At the DFT (PBE) level, CuPt-ordered Ga0.5Al0.5As (uniaxially strained by +3% along [0001], zero transverse strain) shows a strain energy of 8.400 meV atom⁻¹ and a uniaxial stress (+ tensile, − compressive) of 3.710 GPa. At the DFT-LDA level, Cu3Ag2 in #166 (shear strain of +3.38% between the [1-100] and [0001] directions) shows an electronic density of states near the Fermi level (within about 0.2 eV) of 0.289 states/eV per atom. According to MACE-MPA-0 (machine-learned potential), CoRuTaTi in #99 (under biaxial strain of +1% in the (110) plane) has a strain energy of 2.084 meV atom⁻¹ and a mean in-plane stress (negative in compression) of 2.271 GPa. At the DFT (r2SCAN) level, Zn3Ni3MgO8 in #166 shows a net magnetic moment μ of 0.27 μB per atom. According to r2SCAN+rVV10, Zn2SnSeTe2 in #156 has a theoretical electronic band gap of 0.00 eV. According to DFT (PBE), WHfO5 in #31 (remark: doubtful: it includes the strain energy of another functional's geometry) has a formation energy per atom of -2.59 eV atom⁻¹. At the PET-OMAD-S (machine-learned potential) level, ordered Mg0.5Cd0.5HfO3 in #31 shows a mean atomic volume of 11.7 Å^3/atom. According to DFT (PBE), Al2CoTi in #139 has a formation energy per atom of -0.30 eV atom⁻¹. At the SevenNet-0 (machine-learned potential) level, ZrSiC2 in #186 shows a mean atomic volume of 13.4 Å^3/atom. According to DFT (PBE), AgKTe in #129 has a B0 of 22 GPa. At the DFT (PBEsol) level, ordered ZnS0.5Se0.5 in #216 shows a theoretical electronic band gap of 1.47 eV. According to PBE+D3(BJ), In3GaSe3S in P3m1 has a B0 of 29 GPa. At the HSE03 level, Cr3Ti4N7 in #12 shows a net magnetic moment μ of 0.45 μB per atom. At the DFT-LDA level, AlN (+1.6% strain applied along the [0001] axis) shows an average electron effective mass of 0.31 m_e. At the MACE-MPA-0 (machine-learned potential) level, ordered W0.25Mo0.75N in #187 shows a C44 of 195.0 GPa. According to rev-vdW-DF2, ordered NbW0.5Mo0.5S4 in #25 (under biaxial strain of +1% in the (010) plane) has a mean atomic volume of 18.5 Å^3/atom. According to DFT (PBE), MoVN2 in #187 has an electronic density of states near the Fermi level (within about 0.2 eV) of 0.620 states/eV per atom. Experiment gives GaP (zinc blende, F-43m) a bulk modulus of 87.5 GPa (single crystal, single-crystal XRD in diamond anvil cell). According to RPBE, GaP in #166 has a B0 of 65 GPa. At the DFT-LDA level, Al3GaIn2N6 in #156 shows a theoretical Eg^dir of 1.012 eV. At the DFT (PBEsol) level, ZrNiSi4 in R-3m shows a formation energy per atom of -0.49 eV atom⁻¹. At the DFT (PBE) level, ZrAl2BaO6 in #155 (external pressure of 4 GPa) shows a theoretical electronic band gap of 3.08 eV. At the PET-OMat-S (machine-learned potential) level, Pt6GeSi2 in #174 (-2% strain applied along the [0001] axis) shows a strain energy of 2.112 meV atom⁻¹ and a uniaxial stress (+ tensile, − compressive) of -2.204 GPa. According to DFT (r2SCAN), CsLaNi4As4 in C2/m has a theoretical electronic band gap of 0.00 eV. At the EAM (force field) level, Ni3Cu4 in I4/mmm shows a B0 of 155 GPa. At the DFT (PBE) level, ordered Ge0.5Si0.5O2 in #164 (external pressure of 4 GPa) shows a unit-cell edge length a of 5.381 angstrom, a cell length c of 8.909 angstrom, a mass density of 2.449 g cm⁻³, a nearest-neighbor distance averaged over all atoms of 1.645 angstrom, a min. Si–1NN distance of 1.604 angstrom and a maximum distance from Si to its first-shell neighbors of 1.627 angstrom. At the LAK level, NbV2TiSe8 in #35 (remark: doubtful: it includes the strain energy of another functional's geometry) shows a formation energy per atom of -0.69 eV atom⁻¹. At the MACE-MPA-0 (machine-learned potential) level, GaPtMn2 in #47 (-2% strain applied along the [010] axis) shows a mean atomic volume of 14.3 Å^3/atom. At the RPBE level, a sheet of MnFeBr4 (+1% uniaxial strain in its plane, at right angles to a shortest lattice vector) shows a net magnetic moment μ of 1.50 μB per atom. At the HSE06@PBE level, Al3B3N5P in P-6m2 shows a theoretical electronic band gap of 0.50 eV. According to vdW-DF, Ag3LiS2 in Ibam has a theoretical electronic band gap of 1.96 eV. According to DFT (r2SCAN), BiAlO2Te in #107 has an orientationally averaged effective hole mass (harmonic average) of 0.261 m_e. Measurements on unstrained SrCl2 (Fm-3m) find a static permittivity of 9.19 (298 K). According to DFT (PBE), cubic SrCl2 (shear strain of +2.25% between the [110] and [001] directions) has a static dielectric constant of 8.4.